Calculated properties

hcp titanium, uniaxial [0001] strain of -1% | GFN1-xTB (tight binding) | volume 18 Å³ per atom; vs experiment: unstrained Ti (P63/mmc): volume 17.66 Å³/atom (diffraction)
tetragonal InZr3 intermetallic in I4/mmm, no. 139 | r²SCAN+rVV10 | electronic DOS in a window of about ±0.2 eV centered on the Fermi energy 0.839 states/eV per atom | mean Fermi velocity ⟨vF⟩ 3.324 10⁵ m/s
monoclinic Ag2SiSe3 in P21/c, no. 14, uniaxial [010] strain of -2.4% | PBEsol (remark: without LO-TO splitting) | highest phonon wavenumber at q = 0 (without LO–TO splitting) 447 cm-1
orthorhombic ordered Ga0.4Al0.6As0.6Sb0.4 in Imm2, no. 44, (001) in-plane biaxial strain of +1.5% | HSE06 | calculated smallest direct gap 1.381 eV | E_strained − E_unstrained 3.676 meV atom⁻¹ | ⟨σ∥⟩ (tension positive) 1.523 GPa
monoclinic ordered Cd0.5Zn0.5Sn0.5Ge0.5O2 in Pm, no. 6, shear strain of +3% between the [010] and [001] directions | PBE0+SOC | calculated smallest direct gap 2.817 eV | E_strained − E_unstrained 0.720 meV atom⁻¹ | shear component of the stress tensor 0.522 GPa
tetragonal TaWGeSi3 in P4mm, no. 99 | r²SCAN-L (remark: doubtful: it includes the strain energy of another functional's geometry) | E_form -0.1 eV per atom
cubic Li6PO5I in F-43m, no. 216 | HSE06 | calculated smallest direct gap 6.951 eV
orthorhombic BiInSb2Se6 in Imm2, no. 44 | WC | volume 26 Å³ per atom
rhombohedral H4PbNCl3 in R3, no. 146 | PBEsol | electron effective mass m* 0.52 m0
monoclinic K2H2TeS in Cm, no. 8 | PET-MAD-S 1.6+D3(BJ) (machine-learned potential) | volume 24 Å³ per atom
SnZrCl6 in R-3 | r²SCAN+D3(BJ) | lowest optical phonon frequency at Γ (imaginary shown as negative) 48.21 cm-1 | one-third of the trace of the high-frequency dielectric tensor 4.434 | orientationally averaged refractive index in the long-wavelength limit 2.106
orthorhombic Ta3Fe3Ni3AlGa2 in Imm2, no. 44 | HSE06 (remark: doubtful: it includes the strain energy of another functional's geometry) | E_form -0.3 eV per atom
tetragonal barium lanthanum cobalt sulfide (BaLaCoS4) in I4mm, no. 107 | r2SCAN | lowest optical phonon frequency at Γ (imaginary shown as negative) 56.04 cm-1
orthorhombic Sc4Se3SCl4 in Fmm2, no. 42, (001) in-plane biaxial strain of -2% | rVV10 | calculated smallest direct gap 1.225 eV
full-Heusler TiRu2Ge | PET-OMAD-S (machine-learned potential) | volume 14 Å³ per atom
hexagonal MgYCu2 intermetallic in P63/mmc, no. 194 | PET-OMAD-S (machine-learned potential) | volume 18 Å³ per atom
wurtzite gallium phosphide in P63mc, no. 186, (10-10) in-plane biaxial strain of +1.2% | PBEsol+D3(BJ) | E_strained − E_unstrained 3.310 meV atom⁻¹ | ⟨σ∥⟩ (tension positive) 2.200 GPa
IrRu2 in I4/mmm, on the lattice of IrPt2 | PBEsol | ρ0λ within the basal plane 4.327 10⁻¹⁶ Ω m² | ρλ figure of merit for c-axis transport 5.863 10⁻¹⁶ Ω m²
tetragonal MnAu4 intermetallic in I4/m, no. 87 | r2SCAN | volume 17 Å³ per atom
Ta2RuRh in Fm-3m | PET-OMat-S (machine-learned potential) | volume 16 Å³ per atom
HgMn4S2Te3 in R3m | MACE-MPA-0 (machine-learned potential) (remark: not the ground state) | C44 12.62 GPa | ν_VRH 0.319 | polycrystalline longitudinal sound velocity 3.407 km s⁻¹ | shear sound speed (polycrystalline) 1.757 km s⁻¹ | Debye temperature ΘD from the average sound velocity 189.7 K
InBPSb in R3m, -1.5% uniaxial strain along [0001], other dimensions held | B1WC | calculated smallest direct gap 1.397 eV
monoclinic CsBeBrCl2 in Cc, no. 9, uniaxial [100] strain of +2.4% | PBEsol | volume 32 Å³ per atom
tetragonal beryllium zinc telluride (BeZnTe2) in I-42d, no. 122 | PET-OMat-S+D3(BJ) (machine-learned potential) | bulk modulus B 54 GPa